First-principles data

crystal; symmetry; system; experiment; functional; result
CaMgGe; F-43m, No. 216; -; -; DFT-PBEsol; "Voigt–Reuss–Hill shear modulus 30.50 GPa; VRH-averaged elastic modulus E 74.32 GPa; highest Gamma-point phonon wavenumber of the calculated cell 277.0 cm^-1; Mg₂Ge–Ca₂Ge mixing energy (Fm-3m endmembers as reference) -63.89 meV/atom; Poisson's ratio ν_H in the Hill approximation 0.218; longitudinal sound speed in the polycrystalline material 5.303 km s⁻¹"
zinc blende GeC; F-43m, No. 216; -; -; PET-OMAD-S (machine-learned potential); "Voigt–Reuss–Hill shear modulus 141.6 GPa; VRH-averaged elastic modulus E 335.4 GPa; highest Gamma-point phonon wavenumber of the calculated cell 743.5 cm^-1; mixing energy relative to Ge and C in the Fd-3m structure 362.2 meV/atom; Poisson's ratio ν_H in the Hill approximation 0.185; longitudinal sound speed in the polycrystalline material 7.869 km s⁻¹"
LiZnP; F-43m; -; -; DFT-PBEsol; "Voigt–Reuss–Hill shear modulus 55.03 GPa; VRH-averaged elastic modulus E 130.9 GPa; elastic stiffness coefficient c11 135.4 GPa; elastic stiffness coefficient c12 37.83 GPa; elastic stiffness coefficient c44 59.65 GPa"
TiWN; I4₁md, No. 109; -; -; PET-OMat-S (machine-learned potential); "Voigt–Reuss–Hill shear modulus 81.23 GPa; VRH-averaged elastic modulus E 218.0 GPa; elastic stiffness coefficient c11 417.2 GPa; elastic stiffness coefficient c12 183.1 GPa; elastic stiffness coefficient c13 157.7 GPa; elastic stiffness coefficient c33 284.9 GPa"
MoPt; Pmma; -; -; PET-OMAD-S (machine-learned potential); "Voigt–Reuss–Hill shear modulus 141.7 GPa; VRH-averaged elastic modulus E 365.2 GPa; Poisson's ratio ν_H in the Hill approximation 0.288; longitudinal sound speed in the polycrystalline material 5.414 km s⁻¹; transverse acoustic velocity v_T in polycrystalline form 2.952 km s⁻¹; Debye characteristic temperature from elastic data 398.7 K"
1T-PtTe₂; -; -; -; PET-OMAD-S (machine-learned potential); "Voigt–Reuss–Hill shear modulus 23.73 GPa; VRH-averaged elastic modulus E 63.24 GPa; elastic stiffness coefficient c11 150.7 GPa; elastic stiffness coefficient c12 53.64 GPa; elastic stiffness coefficient c13 51.69 GPa; elastic stiffness coefficient c33 51.77 GPa"
α-GeTe; R3m, No. 160; biaxial ε_∥ = +2%, (0001) plane; unstrained GeTe (R3m): shear modulus 23.4 GPa (ultrasonic pulse-echo time of flight), Young's modulus 50.9 GPa (resonant ultrasound spectroscopy at room temperature); DFT-PBEsol; "Voigt–Reuss–Hill shear modulus 22.76 GPa; VRH-averaged elastic modulus E 57.40 GPa; elastic stiffness coefficient c11 95.87 GPa; elastic stiffness coefficient c12 14.72 GPa; elastic stiffness coefficient c13 23.50 GPa"
CuTlSe₂; I-42d, No. 122; -; -; PET-OMAD-S (machine-learned potential); "Voigt–Reuss–Hill shear modulus 18.04 GPa; VRH-averaged elastic modulus E 48.80 GPa; elastic stiffness coefficient c11 67.55 GPa; elastic stiffness coefficient c12 47.98 GPa; elastic stiffness coefficient c13 48.95 GPa; elastic stiffness coefficient c33 69.38 GPa"
ordered CuBr₀.₅Cl₀.₅; P-4m2, No. 115; -; -; DFT-PBEsol; "Voigt–Reuss–Hill shear modulus 11.78 GPa; VRH-averaged elastic modulus E 33.11 GPa; highest Gamma-point phonon wavenumber of the calculated cell 240.3 cm^-1; CuBr–CuCl mixing energy (F-43m endmembers as reference) 3.599 meV/atom; Poisson's ratio ν_H in the Hill approximation 0.406; longitudinal sound speed in the polycrystalline material 3.852 km s⁻¹"
MgGeN₂; R3m, No. 160; -; -; PET-OMAD-S (machine-learned potential); "Voigt–Reuss–Hill shear modulus 65.26 GPa; VRH-averaged elastic modulus E 169.0 GPa; elastic stiffness coefficient c11 249.1 GPa; elastic stiffness coefficient c12 98.43 GPa; elastic stiffness coefficient c13 61.10 GPa; elastic stiffness coefficient c33 294.5 GPa"
NaI; Fm-3m; -; shear modulus 8.5 GPa (polycrystal, 298 K), Young's modulus 22 GPa, C11 30.1 GPa (at 300 K, on a single crystal), C12 8.8 GPa (295 K), C44 7.37 GPa (single crystal, 293 K, ultrasonic), Poisson's ratio 0.27 (cubic, 293 K, polycrystal average from single-crystal data); DFT-PBE; "Voigt–Reuss–Hill shear modulus 8.45 GPa; VRH-averaged elastic modulus E 21.43 GPa; elastic stiffness coefficient c11 30.35 GPa; elastic stiffness coefficient c12 7.96 GPa; elastic stiffness coefficient c44 6.99 GPa; Poisson's ratio ν_H in the Hill approximation 0.268"
CaYGeH; P-6m2, No. 187; -; -; PET-OMAD-S (machine-learned potential); "Voigt–Reuss–Hill shear modulus 22.74 GPa; VRH-averaged elastic modulus E 59.99 GPa; Poisson's ratio ν_H in the Hill approximation 0.319"
SrGaSnH; P3m1; +1.6% biaxial strain in the (0001) plane; -; DFT-PBEsol; "Voigt–Reuss–Hill shear modulus 32.02 GPa; VRH-averaged elastic modulus E 75.57 GPa; elastic stiffness coefficient c11 105.0 GPa; elastic stiffness coefficient c12 23.14 GPa; elastic stiffness coefficient c13 17.79 GPa"
cubic antiperovskite Ca₃NSb; -; -; -; DFT-PBEsol; "Voigt–Reuss–Hill shear modulus 53.07 GPa; VRH-averaged elastic modulus E 124.0 GPa; elastic stiffness coefficient c11 134.8 GPa; elastic stiffness coefficient c12 26.13 GPa; elastic stiffness coefficient c44 52.25 GPa"
rock-salt LaP; Fm-3m; -; -; DFT-PBEsol; "Voigt–Reuss–Hill shear modulus 45.57 GPa; VRH-averaged elastic modulus E 114.3 GPa; elastic stiffness coefficient c11 178.6 GPa; elastic stiffness coefficient c12 27.08 GPa; elastic stiffness coefficient c44 32.02 GPa; highest Gamma-point phonon wavenumber of the calculated cell 222.2 cm^-1"
Zr2TiB6; R-3m; -; -; PET-OMAD-S (machine-learned potential); "Voigt–Reuss–Hill shear modulus 211.9 GPa; VRH-averaged elastic modulus E 485.4 GPa; highest Gamma-point phonon wavenumber of the calculated cell 809.4 cm^-1; TiB₂–ZrB₂ mixing energy (P6/mmm endmembers as reference) 33.28 meV/atom; Poisson's ratio ν_H in the Hill approximation 0.145; longitudinal sound speed in the polycrystalline material 9.468 km s⁻¹"
stannite-type Cu₂ZnGeTe₄; -; -; -; PET-OMAD-S (machine-learned potential); "Voigt–Reuss–Hill shear modulus 21.98 GPa; VRH-averaged elastic modulus E 58.07 GPa; elastic stiffness coefficient c11 72.65 GPa; elastic stiffness coefficient c12 44.74 GPa; elastic stiffness coefficient c13 44.86 GPa; elastic stiffness coefficient c33 71.66 GPa"
Zn3CdSe4; P-43m; -; -; PET-OMAD-S (machine-learned potential); "Voigt–Reuss–Hill shear modulus 24.81 GPa; VRH-averaged elastic modulus E 65.28 GPa; highest Gamma-point phonon wavenumber of the calculated cell 209.6 cm^-1; ZnSe–CdSe mixing energy (F-43m endmembers as reference) 11.31 meV/atom; Poisson's ratio ν_H in the Hill approximation 0.316; longitudinal sound speed in the polycrystalline material 4.106 km s⁻¹"
ordered Al₀.₇₅In₀.₂₅P; P-43m, No. 215; -; -; PET-OMAD-S (machine-learned potential); "Voigt–Reuss–Hill shear modulus 37.51 GPa; VRH-averaged elastic modulus E 97.06 GPa; highest Gamma-point phonon wavenumber of the calculated cell 420.0 cm^-1; InP–AlP mixing energy (F-43m endmembers as reference) 9.761 meV/atom; Poisson's ratio ν_H in the Hill approximation 0.294; empirically estimated Vickers hardness 5.664 GPa"
SnPb₂S₂Se; I4/mmm, No. 139; -; -; DFT-PBEsol; "Voigt–Reuss–Hill shear modulus 30.57 GPa; VRH-averaged elastic modulus E 78.02 GPa; elastic stiffness coefficient c11 97.39 GPa; elastic stiffness coefficient c12 62.45 GPa; elastic stiffness coefficient c13 13.90 GPa; elastic stiffness coefficient c33 147.2 GPa"
ScAl₂GaN₄; R-3m, No. 166; -; -; PET-OMat-S (machine-learned potential); "Voigt–Reuss–Hill shear modulus 147.2 GPa; VRH-averaged elastic modulus E 360.7 GPa; elastic stiffness coefficient c11 454.8 GPa; elastic stiffness coefficient c12 121.7 GPa; elastic stiffness coefficient c13 79.04 GPa; elastic stiffness coefficient c33 502.5 GPa"
BAlN₂; R3m, No. 160; -; -; DFT-PBEsol; "Voigt–Reuss–Hill shear modulus 141.5 GPa; VRH-averaged elastic modulus E 357.8 GPa; elastic stiffness coefficient c11 433.7 GPa; elastic stiffness coefficient c12 174.2 GPa; elastic stiffness coefficient c13 100.9 GPa"
layered LiRhO₂; -; biaxial ε_∥ = -1%, (0001) plane; -; DFT-PBEsol; "Voigt–Reuss–Hill shear modulus 51.60 GPa; VRH-averaged elastic modulus E 137.5 GPa; elastic stiffness coefficient c11 260.9 GPa; elastic stiffness coefficient c12 129.3 GPa; elastic stiffness coefficient c13 81.85 GPa"
AgCuAl2; P-6m2; -; -; PET-OMAD-S (machine-learned potential); "Voigt–Reuss–Hill shear modulus 32.67 GPa; VRH-averaged elastic modulus E 88.79 GPa; elastic stiffness coefficient c11 144.7 GPa; elastic stiffness coefficient c12 81.60 GPa; elastic stiffness coefficient c13 80.08 GPa; elastic stiffness coefficient c33 172.6 GPa"
NbCu; P6₃/mmc, No. 194; -; -; DFT-PBEsol; "Voigt–Reuss–Hill shear modulus 35.59 GPa; VRH-averaged elastic modulus E 99.70 GPa; elastic stiffness coefficient c11 196.8 GPa; elastic stiffness coefficient c12 168.2 GPa; elastic stiffness coefficient c13 133.7 GPa; elastic stiffness coefficient c33 240.1 GPa"
GaAl₂P₂As; I-4m2, No. 119; -; -; PET-OMAD-S (machine-learned potential); "Voigt–Reuss–Hill shear modulus 40.43 GPa; VRH-averaged elastic modulus E 103.0 GPa; elastic stiffness coefficient c11 139.6 GPa; elastic stiffness coefficient c12 31.41 GPa; elastic stiffness coefficient c13 57.78 GPa; elastic stiffness coefficient c33 112.2 GPa"
antifluorite K₂Se; -; -; -; PET-OMAD-S (machine-learned potential); "Voigt–Reuss–Hill shear modulus 7.73 GPa; VRH-averaged elastic modulus E 19.98 GPa; elastic stiffness coefficient c11 27.57 GPa; elastic stiffness coefficient c12 10.27 GPa; elastic stiffness coefficient c44 7.17 GPa; highest Gamma-point phonon wavenumber of the calculated cell 143.1 cm^-1"
ordered In₀.₅Al₀.₅N; R-3m, No. 166; keeping the ScAlN₂ lattice; -; DFT (LDA); "Voigt–Reuss–Hill shear modulus 177.9 GPa; VRH-averaged elastic modulus E 446.3 GPa; elastic stiffness coefficient c11 530.9 GPa; elastic stiffness coefficient c12 184.2 GPa; elastic stiffness coefficient c13 177.4 GPa"
TiSiC₂; P-4m2, No. 115; biaxial ε_∥ = +2%, (110) plane; -; DFT-PBEsol; "Voigt–Reuss–Hill shear modulus 51.97 GPa; VRH-averaged elastic modulus E 142.2 GPa; strain energy per atom 4.497 meV/atom; direction-averaged in-plane stress σ_ip (positive for tension) 3.029 GPa; Poisson's ratio ν_H in the Hill approximation 0.368"
graphite (C); P6₃/mmc, No. 194; biaxial ε_∥ = -0.5%, (0001) plane; "unstrained C (graphite (hexagonal), P63/mmc): C12 180 GPa (single crystal); unstrained C (graphite, P63/mmc): shear modulus 9.7 GPa (polycrystal, 298 K, isotropic graphite, extrapolated to zero porosity), Young's modulus 1000 GPa (single crystal, whisker, tensile modulus along whisker axis), C11 1060 GPa (velocity of sound), C13 15 GPa (298 K, highly ordered pyrolytic graphite, in air), C33 36.6 GPa (X-ray c-axis compression)"; rev-vdW-DF2; "Voigt–Reuss–Hill shear modulus 116.8 GPa; VRH-averaged elastic modulus E 284.5 GPa; elastic stiffness coefficient c11 1105 GPa; elastic stiffness coefficient c12 204.7 GPa; elastic stiffness coefficient c13 -1.12 GPa; elastic stiffness coefficient c33 43.49 GPa"
rock-salt BaTe; Fm-3m; -; -; DFT-PBEsol; "Voigt–Reuss–Hill shear modulus 18.00 GPa; VRH-averaged elastic modulus E 45.49 GPa; elastic stiffness coefficient c11 78.56 GPa; elastic stiffness coefficient c12 8.76 GPa; elastic stiffness coefficient c44 11.17 GPa"
InBN2; P-4m2; +1% biaxial strain in the (110) plane; -; DFT-PBEsol; "Voigt–Reuss–Hill shear modulus 113.8 GPa; VRH-averaged elastic modulus E 289.3 GPa; strain energy per atom 2.030 meV/atom; direction-averaged in-plane stress σ_ip (positive for tension) 3.475 GPa; Poisson's ratio ν_H in the Hill approximation 0.271"